Simulation summary

Calculations on RhAg<sub>2</sub>CuAl<sub>4</sub> (P3m1) with DFT-PBEsol yield a density of states within about 0.2 eV of the Fermi energy of 0.245 states/eV per atom.
With SG4, we obtain for mercury telluride (HgTe) (F-43m) an atomic volume of 34.6 Å3/atom. Measurements on it find a volume of 33.50 Å³/atom (diffraction).
With optB88-vdW, we obtain for Al2SnSi3O11 (P1) (remark: doubtful: it includes the strain energy of another functional's geometry) an enthalpy of formation of -2.79 eV per atom.
With DFT-HSE06, we obtain for MnRhPtGa (F-43m) (on the lattice of MnRhPtAl) a total magnetic moment per atom of 1.28 μB per atom.
With SevenNet-l3i5 (machine-learned potential), we obtain for MoCuAl<sub>2</sub> (P4/mmm) a Hill-averaged shear modulus G<sub>H</sub> of 48.69 GPa, a Young's modulus (Voigt–Reuss–Hill average) of 133.4 GPa, an elastic stiffness c11 of 215.9 GPa, an elastic stiffness c12 of 125.5 GPa, an elastic stiffness c13 of 163.0 GPa and an elastic stiffness c33 of 206.9 GPa.
With PET-OMAD-S (machine-learned potential), we obtain for NiAs-type barium oxide (P6<sub>3</sub>/mmc) an atomic volume of 20.1 Å3/atom.
Calculations on HfTe2S (P21/m) with r2SCAN+D3(BJ)-ATM yield a calculated bandgap energy of 0.00 eV.
Calculations on K2In2As2O (C2/m) with SevenNet-l3i5+D3(BJ) (machine-learned potential) yield a Hill-averaged shear modulus G<sub>H</sub> of 12.69 GPa, a Young's modulus (Voigt–Reuss–Hill average) of 32.39 GPa, a highest phonon frequency at q = 0 for the cell used in the calculation of 514.9 1/cm, a ν<sub>VRH</sub> of 0.276, a polycrystalline longitudinal sound velocity of 3.022 km/s and a polycrystalline transverse sound velocity of 1.681 km/s.
With DFT-r2SCAN, we obtain for Sc<sub>4</sub>Se<sub>3</sub>STe<sub>2</sub> (C2) (-2% biaxial strain in the (010) plane) a length of lattice vector a of 6.487 Å, a cell length b of 12.86 Å, a unit-cell parameter c of 6.487 Å, a mass density of 4.508 g cm⁻³, a mean distance to the closest neighbouring atom of 2.653 Å and a distance from tellurium to the closest atom in its first coordination shell of 2.883 Å.
Calculations on Ta<sub>3</sub>NbCo<sub>4</sub>Ge<sub>4</sub> (P-43m) (+0.5% uniaxial strain along [110]) with HSE12 (remark: without LO-TO splitting) yield a top zone-centre optical mode of 328 1/cm.
Calculations on Cd3STe2 (Imm2) (-3% biaxial strain in the (001) plane, other dimensions held) with DFT-HSE06 yield a mean distance to the closest neighbouring atom of 2.600 Å, a distance from tellurium to the closest atom in its first coordination shell of 2.768 Å and a largest Te–ligand distance in the first coordination shell of 2.783 Å.
With DFT-r2SCAN, we obtain for hcp silver (P6<sub>3</sub>/mmc) an atomic volume of 17.3 Å3/atom. In the lab, it shows a volume of 17.81 Å³/atom (diffraction).
Calculations on CuGa3P2Se2 (P-4m2) with DFT-HSE06 yield an electron band mass of 0.13 m₀.
With PET-MAD-S 1.6 (machine-learned potential), we obtain for TaPtAl (F-43m) an atomic volume of 18.4 Å3/atom.
Calculations on W2Se3Te (P3m1) with GW (G0W0 from PBEsol) yield a calculated bandgap energy of 1.19 eV.
Calculations on In<sub>2</sub>MnZnF<sub>6</sub> (Fm-3m) (+1% biaxial strain in the (110) plane) with r2SCAN+rVV10 yield an atomic volume of 14.4 Å3/atom.